* HfWO5 (C2, No. 5): AM05 average electron effective mass 2.09 mₑ
* SnPb3S4 (Cmmm), at 4 GPa: DFT (PBEsol) lattice parameter a 8.131 Å, lattice parameter b 11.49 Å, lattice parameter c 4.063 Å, density 7.596 g cm⁻³, mean nearest-neighbor separation 2.855 Å, shortest bond length from S to its first coordination sphere 2.835 Å
* double perovskite strontium copper tungstate, +3% uniaxial deformation along [100]: DFT (PBE) lattice parameter c 8.387 Å, density 6.677 g cm⁻³, mean nearest-neighbor separation 2.088 Å, shortest bond length from Cu to its first coordination sphere 2.034 Å, longest Cu–neighbour distance in the first coordination sphere 2.061 Å, avg. transverse strain ε_T -1.287 % [experimental value: unstrained Sr2CuWO6 (I4/m): a = 5.417, c = 8.398 Å (diffraction)]
* TaNbP2 (P-6m2, No. 187): PET-OMat-S (machine-learned potential) (remark: doubtful: it relaxed to a cell whose proportions differ from the given one's by over 8%) stiffness matrix element C44 133.2 GPa
* MgSc2PbO6 (P-6m2, No. 187): DFT (PBE) density 5.386 g cm⁻³, mean nearest-neighbor separation 2.058 Å, lattice parameter a 3.600 Å, lattice parameter c 11.47 Å, average distance from the Mg site to its 5 nearest neighbors 2.036 Å
* magnesium silicon nitride (R-3m, No. 166): DFT (PBEsol) energy relative to the Pna21 phase 212.7 meV/atom
* phosphorus (Cmce, No. 64), (010) in-plane biaxial strain of +0.5%: PBE+D3(BJ) (remark: without LO-TO splitting) top zone-centre optical mode 458 1/cm [experimental value: unstrained P (orthorhombic A17 black phosphorus, Cmce): highest zone-centre phonon 467 cm⁻¹ (Raman)]
* Ag2Ge2O3 (R-3m), at 3 GPa: PET-OMAD-S (machine-learned potential) (remark: without LO-TO splitting) top zone-centre optical mode 688 1/cm
* GeBiSbSe4 (I-4m2): rev-vdW-DF2 average volume per atom 27.8 Å³ per atom
* chalcopyrite silver indium sulfide, (110) in-plane biaxial strain of +2%: PET-OMat-S (machine-learned potential) elastic strain energy 5.061 meV/atom, mean in-plane stress (negative in compression) 1.598 GPa
* Zn2SSe (P-4m2, No. 115), (001) in-plane biaxial strain of -1.6%: DFT (PBEsol) (remark: without LO-TO splitting) top zone-centre optical mode 294 1/cm
* ZrTiN2 (C2/m, No. 12): DFT (PBEsol) lattice parameter a 16.17 Å, lattice parameter b 3.111 Å, lattice parameter c 5.394 Å, density 6.508 g cm⁻³, mean nearest-neighbor separation 2.166 Å, conventional unit-cell parameter β 109.4 degrees